Simulation summary

formula; symmetry; system; theory; remark; result; measured
LaAgOS; P4/nmm; N on O's site; r2SCAN+rVV10, against HSE06's band edges; -; "donor ionisation energy (E_C − E_D) 1.93 eV; dopant acceptor level above the VBM 0.48 eV; ionization energy of the deepest defect level, measured from the nearer band edge 0.48 eV"; -
NiIrAs2Se2; P2_1; -; r2SCAN; -; computed E_gap 0.00 eV; -
CaSc7V7O28(SO4); I222; -; HSE06; -; formation energy per atom -2.89 eV/atom; -
beta-Ga2Se3; -; -; derived from HSE06, and from the study of doping limits (r2SCAN+rVV10, against HSE06's band edges); -; energy difference between the n-type and p-type doping limits 2.13 eV; -
Ge2Nb7N6; P-6m2; -; r2SCAN; -; "D_calc 8.13 g cm⁻³; energy above the lowest-energy combination of other phases 122 meV atom⁻¹; cohesive energy per atom 6.44 eV/atom; D(E_F) 0.27 per eV per atom"; -
Nb3S4 (niobium sulfide); P6_3/m; (10-10) slab; the study of adsorption in BEEF-vdW (on RPBE's structures); -; "standard deviation of the hydrogen adsorption energy over the BEEF-vdW ensemble 0.09 eV; standard deviation of the nitrogen adsorption energy over the BEEF-vdW ensemble 0.18 eV; BEEF-vdW ensemble uncertainty in the adsorption energy difference between H and N 0.16 eV"; -
Ti-Pt-Zn compound TiPt2Zn; Pmmn; (001) slab; r2SCAN; on (001), next to Pt and Ti; final-state energy for H2 dissociation onto adjacent sites (r2SCAN) -0.45 eV; -
Nb-Re-Au compound Nb3ReAu2; P2/m; -; r2SCAN; -; "modulus of rigidity 48 GPa; modulus of elasticity in tension 133 GPa"; -
La2Cu2O5 (lanthanum copper oxide); Pm; -; r2SCAN+U; -; "modulus of rigidity 37 GPa; modulus of elasticity in tension 99 GPa"; -
Cs4NaSnWO3F9; R3m; -; r2SCAN; -; average volume per atom 18.4 A^3/atom; -
OsRh31Ge16 (osmium rhodium germanide); Pm; -; r2SCAN; -; "D_calc 11.20 g cm⁻³; energy above the lowest-energy combination of other phases 62 meV atom⁻¹; cohesive energy per atom 5.38 eV/atom; D(E_F) 0.75 per eV per atom"; -
Ba-Ir-Bi compound BaIr4Bi12; Im-3; (301) slab; r2SCAN; -; specific surface energy 0.77 J/m²; -
La31YCTe23; P1; -; r2SCAN+rVV10; -; "D_calc 7.01 g cm⁻³; energy above the lowest-energy combination of other phases 65 meV atom⁻¹; cohesive energy per atom 5.05 eV/atom; D(E_F) 0.42 per eV per atom"; -
Lu3Zr2Bi3; P63/mcm; (11-22) surface; r2SCAN+rVV10; -; workfunction 3.51 eV; -
KBaCeTaO6; F-43m; -; r2SCAN; -; bulk elastic modulus 151 GPa; -
Co-Pd-Pt compound CoPd2Pt2; P2/m; (001) slab; RPBE; on (001), next to Pd; "RPBE energy barrier for dissociative chemisorption of O2(g) 0.59 eV; dissociation barrier of adsorbed O2 (RPBE) 0.87 eV; transition-state energy E_TS for dissociative adsorption of O2 with the RPBE functional 0.59 eV; RPBE energy of O2 fragments coadsorbed on neighboring sites -1.09 eV"; -
PdB2O4; I-42d; -; r2SCAN+rVV10; -; "D_calc 4.94 g cm⁻³; energy above the lowest-energy combination of other phases -12 meV atom⁻¹; cohesive energy per atom 6.09 eV/atom"; density 4.92 g/cm³ (CuB2O4 type, single crystal, calculated from lattice parameters, X-ray)
TeSe; P1; -; HSE06; -; computed E_gap 1.02 eV; Se0.5Te0.5 (alloy, P3121): optical gap 0.75 eV (approximate, nominal composition, optical absorption)
ordered Ga2.5Al1.5F11; P1; -; HSE06; -; "computed min. direct gap 5.95 eV; bandgap calculated with spin–orbit coupling (SOC) 5.95 eV"; -
MoSbAs22Te12Se24; Pm; -; r2SCAN+rVV10; -; "largest site-resolved magnetic moment 1.99 μB; saturation magnetization 0.00 T; magnetic energy difference ΔE = E_other − E_FM (lowest-energy other order) -4 meV per magnetic atom"; -
NaLiCd2Al2F12; P321; -; a hybrid's calculation of manganese's light (HSE06 ΔSCF on r2SCAN+U's structure, scaled to measurement); -; Mn²⁺ photoluminescence (PL) energy 2.29 eV; -
Cs4KSnWO3F9; Pm; -; r2SCAN; -; average volume per atom 20.2 A^3/atom; -
Ge3Te2O12; P2_13; -; r2SCAN; -; "hole self-trapping energy 0.91 eV; hole polaron level above the VBM 2.28 eV; STH level depth on oxygen 2.28 eV"; -
Ca7MnHf6N14; R-3; neutral N vacancy, N-rich; r2SCAN; -; ΔE_f 2.27 eV; -
MnAlTi5TaO16; Cmm2; -; r2SCAN+U; -; "D_calc 5.11 g cm⁻³; energy above the lowest-energy combination of other phases 19 meV atom⁻¹"; -
LiZnGaAs2 (lithium zinc gallium arsenide); P-4m2; -; r2SCAN+rVV10; -; formation energy per atom -0.51 eV/atom; -
Zn2NiAl2F14 (zinc nickel aluminum fluoride); P-3; -; HSE06; -; computed min. direct gap 3.37 eV; -
Sc3Hf2TiC4 (scandium hafnium titanium carbide); C2/m; oxygen dissolved at low concentration; r2SCAN; -; "enthalpy of solution of O substituting for C -6.36 eV; C-site substitutional solution enthalpy of O at solute saturation 0.49 eV; volume change per O atom substituting for C -3.4 Å3"; -
V3AlC2 (vanadium aluminum carbide); P6_3/mmc; -; r2SCAN; -; magnetic moment per atom 0.00 μB/atom; -
MgMoN2; P63/mmc; interstitial H; r2SCAN; may include the filling of a band; E_b of one added H atom -2.87 eV; -
LuScO2 (lutetium scandium oxide); R-3m; (01-12) slab; r2SCAN; -; specific surface energy 0.97 J/m²; -
TiCoGa4Ge (titanium cobalt gallium germanide); P4/mmm; (113) slab, nonmagnetic calculation; r2SCAN; perhaps lowered by a distortion; specific surface energy 0.83 J/m²; -